DFT results

ordered Zn₀.₅Hg₀.₅S (Pmn2₁, No. 31) by r²SCAN+D3(BJ)-ATM => mean electron effective mass 0.15 m_e
BePb3S2Te2 (R3m) by PET-OMat-S (machine-learned potential) => volume 34 Å³/atom
Sr₂CuPdCl₈ (Fmmm, No. 69) by DFT (PBEsol) (remark: not the ground state) => transverse speed of sound in a polycrystal 1.882 km/s, elastic Debye temperature 217.4 K
ordered AlP₀.₂₅As₀.₂₅Sb₀.₅ (R3m, No. 160) by CAM-B3LYP+SOC => volume 25 Å³/atom
PrNiSi (P4/nmm, No. 129) by HSE06 hybrid DFT => net magnetic moment 0.9 μB/atom
Hf₄BN₃ (Pm-3m, No. 221) by r2SCAN meta-GGA => density of states within about 0.2 eV of the Fermi level 0.262 states/eV per atom
IrCo7 (Fm-3m) by rMS-RPBEl => formation energy 0.0 eV/atom
ilmenite-type zinc metasilicate by DFT (PBEsol) => volume 9 Å³/atom; vs measured: ZnSiO3 (C2/c): volume = 11.05 Å³/atom (diffraction)
Ba2N2F (C2/c), -1% biaxial strain in the (001) plane by r2SCAN meta-GGA => volume 20 Å³/atom
ordered Cd₀.₂₅Hg₀.₂₅Zn₀.₅S (Cm, No. 8), uniaxial [010] strain of -0.75% by evGW0@r²SCAN => theoretical band gap 2.2 eV
BiSbSTeSe (Cm, No. 8) by BEEF-vdW => volume 32 Å³/atom
TaW₂Ti (Pm, No. 6) by DFT (PBEsol) => lowest optical phonon at the zone centre (negative if imaginary) 126.5 cm⁻¹, electron-phonon coupling constant λ 0.554, electrons' mean free path at 300 K 4.968 nm
NbCu₂Al (P4mm, No. 99) by DFT (PBEsol) => volume 14 Å³/atom
ordered Mg₀.₅Cd₀.₂₅Zn₀.₂₅O (R-3m, No. 166) by LDA (VWN) => mean electron effective mass 0.26 m_e
A15 Ti3Ir (Pm-3n) by PET-MAD-S 1.6 (machine-learned potential) => formation energy -0.6 eV/atom
CsScGeBr₆ (P312, No. 149), under 4 GPa pressure by SevenNet-0 (machine-learned potential) => volume 32 Å³/atom
Cs2Na2Mg4SbAs3 (I4mm), -3.6% biaxial strain in the (001) plane, other dimensions held by B1WC => theoretical smallest direct gap 1.699 eV
ScBiSe (P4/nmm) by PET-OMat-S (machine-learned potential) => volume 26 Å³/atom
Ga₄In₂PSb₅ (P3m1, No. 156) by TPSSh => theoretical band gap 0.2 eV
BaSrLaRuO₆ (R3, No. 146), uniaxial [11-20] strain of +3% by r²SCAN+rVV10 (remark: not the ground state) => net magnetic moment 0.3 μB/atom
TiMoGe (Pmm2), on the lattice of TiNbGe by rSCAN => density of states within about 0.2 eV of the Fermi level 0.511 states/eV per atom
Bi₂Te₂Se (P2₁/m, No. 11) by MS1 => formation energy -0.2 eV/atom; vs measured: Bi2Te2Se (R-3m): formation enthalpy = -112 kJ/mol
ordered InAs₀.₅Sb₀.₅ (R-3m, No. 166) by r2SCAN meta-GGA => elastic constant C13 48.17 GPa, elastic constant C33 89.26 GPa, elastic constant C44 35.24 GPa, Poisson's ratio (Hill average) 0.323, longitudinal speed of sound in a polycrystal 3.723 km/s, transverse speed of sound in a polycrystal 1.902 km/s
iron diarsenide (Pnnm, No. 58), under 4 GPa pressure by r2SCAN meta-GGA => bulk modulus 170 GPa